Calculated properties

1. CaF2 (space group Fm-3m): r2SCAN+D3 heat of formation -4.29 eV per atom [measured: formation enthalpy -1228 kJ/mol (298 K)]
2. La3Si2 (space group P4/mbm): hybrid DFT (HSE06) heat of formation -0.71 eV per atom
3. rock-salt SrO (space group Fm-3m): BEEF-vdW c<sub>33</sub> 156 GPa, c<sub>44</sub> 54.1 GPa, c<sub>66</sub> 54.1 GPa [measured: C44 55.6 GPa (rocksalt)]
4. Nb<sub>5</sub>Ga<sub>3</sub> (space group I4/mcm): hybrid DFT (HSE06) V/N 16.7 Å^3/atom [measured: volume 16.78 Å³/atom (diffraction)]
5. In<sub>4</sub>Te<sub>3</sub> (space group Pnnm): SCAN V/N 32.9 Å^3/atom [measured: volume 31.62 Å³/atom (diffraction)]
6. Sc<sub>3</sub>CrO<sub>6</sub> (space group R-3): rev-vdW-DF2 V/N 11.3 Å^3/atom
7. LiH (space group Fm-3m): DFT-PBEsol V/N 7.9 Å^3/atom [measured: volume 8.45 Å³/atom (diffraction)]
8. Cr<sub>2</sub>O<sub>3</sub> (space group R-3c): DFT-PBE Cr spin moment 2.23 μB [measured: ordered moment 2.48 μB (for Cr, by spherical neutron polarimetry)]
9. CsCl-type TlI (space group Pm-3m): r2SCANh V/N 38.2 Å^3/atom [measured: volume 36.99 Å³/atom (diffraction)]
10. CdIn<sub>2</sub>S<sub>4</sub> (space group Fd-3m): MS2 V/N 23.1 Å^3/atom [measured: volume 22.48 Å³/atom (diffraction)]
11. YNiC<sub>2</sub> (space group Amm2): r2SCANh heat of formation -0.44 eV per atom
12. C15 ScIr<sub>2</sub>: vdW-DF3-opt2 a-axis lattice constant 7.360 Å [measured: a = 7.348 Å (diffraction)]
13. β-pyrochlore RbOs<sub>2</sub>O<sub>6</sub>: optB86b-vdW Os spin moment 0.00 μB
14. CsSc(SeO<sub>3</sub>)<sub>2</sub> (space group Pnma): HSEsol calculated bandgap energy 5.85 eV [measured: optical gap 5.2 eV (298 K, UV-vis diffuse reflectance)]
15. FeB-type HfSi: r2SCAN-L V/N 17.0 Å^3/atom [measured: volume 16.97 Å³/atom (diffraction)]
16. geversite (PtSb<sub>2</sub>): r2SCAN+rVV10 incompressibility 123 GPa
17. Si: MS2 calculated bandgap energy 1.05 eV [measured: band gap 1.1 eV (diamond structure, 0 K)]
18. Na<sub>2</sub>ZnGe<sub>2</sub>S<sub>6</sub> (space group Cc): DFT (r2SCAN) cohesive energy 3.48 eV per atom
19. C15 CePt<sub>2</sub>: DFT-PBEsol a-axis lattice constant 7.646 Å [measured: a = 7.73 Å (MgCu2 type (C15), X-ray diffraction)]
20. spinel CdIn<sub>2</sub>O<sub>4</sub> (space group Fd-3m): hybrid DFT (HSE06) heat of formation -1.51 eV per atom
21. As<sub>2</sub>O<sub>5</sub> (space group P2<sub>1</sub>2<sub>1</sub>2<sub>1</sub>): DFT-PBEsol heat of formation -1.17 eV per atom [measured: formation enthalpy -217.9 kcal/mol (291 K)]
22. CsBi<sub>3</sub>Se<sub>5</sub> (space group Pnma): DFT-PBEsol heat of formation -0.57 eV per atom
23. SrCrO<sub>4</sub> (space group P2<sub>1</sub>/c), structure relaxed at the r²SCAN level: DD-r2SCANH with spin-orbit coupling calculated bandgap energy 5.67 eV [measured: band gap 2.44 eV (powder, UV-visible diffuse reflectance)]
24. rutile SnO2 (space group P42/mnm): PBE+D3 optical dielectric constant 4.73 [measured: electronic permittivity 4.05 (average over crystal directions)]